Q: What does r2SCAN+rVV10 give for CsAgUS3 (space group Cmcm)?
A: The first-neighbor distance r(Ag–S) is 2.47 Å, the first-neighbor distance r(U–S) is 2.75 Å and the first-neighbor distance r(Cs–S) is 3.50 Å.

Task: estimate the HSE06 with spin–orbit coupling result for TaN (space group P-62m).
Answer: carrier concentration n = p in the undoped material at 300 K 1.7e+21 cm^-3, carrier concentration n = p in the undoped material at 600 K 1.7e+21 cm^-3 and carrier concentration n = p in the undoped material at 900 K 1.8e+21 cm^-3

Task: estimate the r2SCAN with spin–orbit coupling result for hole-type charge carriers in MgAg$_{2}$GeSe$_{4}$ (space group No. 82) (remark: The undoped crystal's own electrons and holes change the coefficient by 10 μV/K or more up to 10¹⁸ per cm³ at 900 K, and the second set's often at heavier doping and lower temperature too. Those values hang on the gap, and on giving electrons and holes the same relaxation time. r2SCAN usually makes a gap too narrow. HSE06 gives these bands a gap of 1.54 eV).
Answer: maximum power factor divided by relaxation time at 300 K with a Seebeck coefficient magnitude of at least 100 μV/K 14 ×10¹⁰ W/(m K² s)

Task: estimate the r2SCAN+U result for MnLiPO$_{4}$ (space group No. 63) (for T = 300 K).
Answer: phonon thermal conductivity along the a axis 6.2 W/mK, phonon thermal conductivity along b 5.4 W/mK and lattice part of the thermal conductivity along c 6.3 W/mK

Task: estimate the r2SCAN+rVV10 result for B1 LaSb.
Answer: volumetric expansion from zero-point vibrations relative to the static lattice 0.24 % of volume, volume V at T = 300 K 35.15 Å3/atom, crystal density (300 K) 6.16 g/cm^3, static bulk modulus 57 GPa, bulk modulus at 0 K 57 GPa and bulk modulus at 300 K 55 GPa
Experiment gives LaSb (Fm-3m) a volume of 34.35 Å³/atom (diffraction) and a bulk modulus of 71.5 GPa.

Task: estimate the r2SCAN result for Pt$_{5}$MgAs (space group No. 123).
Answer: α$_{V}$/3 at 300 K 9.8 ×10⁻⁶ K⁻¹, mean α$_{L}$ (300–1000 K) 10.2 ×10⁻⁶ K⁻¹, coefficient of thermal expansion at 300 K in the full quasiharmonic approximation 10.5 ×10⁻⁶ K⁻¹, thermodynamic Gruneisen parameter (300 K) 2.33, thermal pressure slope α$_{V}$·K$_{T}$ at 300 K 5.8 MPa/K and volumetric expansion from zero-point vibrations relative to the static lattice 0.32 % of volume

Task: estimate the r2SCAN with spin–orbit coupling result for hole-type charge carriers in TiBaTeO$_{6}$ (space group No. 149).
Answer: (PF/τ)_max (300 K) 14 ×10¹⁰ W/(m K² s), (PF/τ)_max (600 K) 19 ×10¹⁰ W/(m K² s) and (PF/τ)_max (900 K) 19 ×10¹⁰ W/(m K² s)

Task: estimate the r2SCAN result for LaB2O4Cl (space group P-1).
Answer: heat of formation -2.96 eV/atom

Task: estimate the r2SCAN+U result for SnMn$_{3}$O$_{8}$ (space group No. 186) (remark: without LO-TO splitting).
Answer: highest optical phonon frequency at Γ 779 cm⁻¹

Task: estimate the PBEsol with spin–orbit coupling result for PdCo$_{2}$Te$_{4}$ (space group No. 227).
Answer: room-temperature resistivity 55.0 micro-ohm cm

Task: estimate the r2SCAN+rVV10 and r2SCAN result for Nb$_{3}$SBr$_{7}$ (space group No. 156).
Answer: maximum longitudinal piezoelectric modulus e 0.22 C m⁻², maximum longitudinal piezoelectric coefficient d$_{33}$* 6.3 pC/N, highest piezoelectric d constant for shear deformation 6.4 pC/N, magnitude of the hydrostatic piezoelectric strain constant 5.0 pC/N, maximum longitudinal piezoelectric voltage coefficient 134 mV m/N and largest squared thickness coupling factor 2.7 %

Q: What does r2SCAN give for PbCuSm (space group No. 186)?
A: The superconducting transition temperature for μ* = 0.10 without 4f moments is 0.00 K and the superconducting transition temperature for μ* = 0.16 without 4f moments is 0.00 K.